Simulation summary

Within PBE, Li2MgMn3O8 [R-3m] is found to have a maximum local spin moment of 2.500 μ_B. Experiment gives Li2MgMn3O8 (cation-ordered cubic spinel, P4332) an ordered moment of 3 μB (powder, for Mn, 1.8 K, SQUID magnetisation isotherm up to 7 T).
2H-SiC [P63mc] was studied in optB88-vdW, where its theoretical Eg^dir equals 4.355 eV. Experimentally, SiC (3C, F-43m) has a smallest direct gap of 6.0 eV (298 K).
Within PBEsol, AgCuCo₂Nb₂ [Pmma, #51] is found to have a N(E) within ~0.4 eV of EF of 1.298 states/eV per atom, a spin polarization ratio near the Fermi energy of -2.52 % and a maximum local spin moment of 0.461 μ_B.
GaIn₃N₄ [C2/m, #12] ((001) in-plane biaxial strain of +1.6%) was studied in GLLB-SC, where its mh* (harmonic average over directions) equals 0.588 m_0.
BAlN₂ [P4̄m2, #115] was studied in GW (G0W0 from PBE), where its theoretical energy band gap equals 4.5 eV.
Within r2SCAN, a freestanding sheet of SnO is found to have a theoretical energy band gap of 3.4 eV.
Within rSCAN, fcc Pt is found to have a N(E) within ~0.2 eV of EF of 1.704 states/eV per atom and a mean magnitude of the group velocity on the Fermi surface of 4.442 10⁵ m/s.
AlCu₃Pd₃Fe [P4̄m2, #115] was studied in PBEsol, where its N(E) within ~0.2 eV of EF equals 0.602 states/eV per atom, its spin polarization ratio near the Fermi energy equals -61.36 % and its maximum local spin moment equals 3.077 μ_B.